DFT results

## TaTiV2Pd12 [I4/mmm]
DFT (LDA) results
remark: doubtful: the average over energy may be far from the value at the Fermi level itself, and can even change the other way
spin polarisation near the Fermi level: 72.01 %

## monoclinic Mo6WTa2 [C2/m], -2% strain applied along the [001] axis
MACE-MPA-0 (machine-learned potential) results
ΔE vs. the undeformed cell: 6.613 meV atom⁻¹
uniaxial normal stress (compression negative): -6.506 GPa

## trigonal VSe2 [P-3m1], AFM, alternating (10-11) planes
MS-PBEl results
N(E) within ~0.4 eV of E_F: 0.545 states/eV per atom
largest on-site spin moment: 1.145 μ_B

## rhombohedral BiInK2I6 [R3]
PET-OMAD-S (machine-learned potential) results
mean atomic volume: 45.1 Å^3/atom

## hexagonal Ga4TaZr [P6/mmm], using the ZrScGa4 cell parameters
rev-vdW-DF2 results
calculated band-gap energy: 0.00 eV

## hexagonal VSe [P6_3/mmc], under biaxial strain of -1.2% in the (10-10) plane
hybrid DFT (HSE06) results
remark: not the ground state
net magnetization: 1.50 μB per atom

## Fe4Co3NiB4 [Amm2]
DFT (r2SCAN) results
lattice parameter along the a axis: 7.074 Å
b: 4.167 Å
c-axis lattice parameter: 7.244 Å
crystallographic density D_x: 7.810 g/cm3
average nearest-neighbor distance ⟨d_NN⟩: 2.114 Å

## cubic Cr5CuSe8 [F-43m]
r2SCAN-L results
N(E) within ~0.4 eV of E_F: 0.297 states/eV per atom
spin polarisation near the Fermi level: 92.41 %
largest on-site spin moment: 3.454 μ_B

## rhombohedral Al5NAs2Sb2 [R3m]
r2SCAN+D4 results
N(E) within ~0.2 eV of E_F: 0.091 states/eV per atom

## tetragonal In2Ba3O6 [I4/mmm], under biaxial strain of -2.4% in the (001) plane
hybrid DFT (HSE06) results
calculated band-gap energy: 2.25 eV
experiment: unstrained In2Ba3O6 (tetragonal, I4/mmm): band gap 2.8 eV (powder)

## O'3-NiNaO2 [C2/m], under biaxial strain of +0.75% in the (001) plane
r2SCAN+rVV10 results
largest on-site spin moment: 0.853 μ_B
experiment: unstrained NiNaO2 (monoclinic Jahn-Teller distorted layered structure, C2/m): ordered moment 1 μB (powder, for Ni, neutron diffraction)

## rhombohedral Zn4CdTe5 [R-3m]
PET-OMAD-S (machine-learned potential) results
E_f: -0.19 eV per atom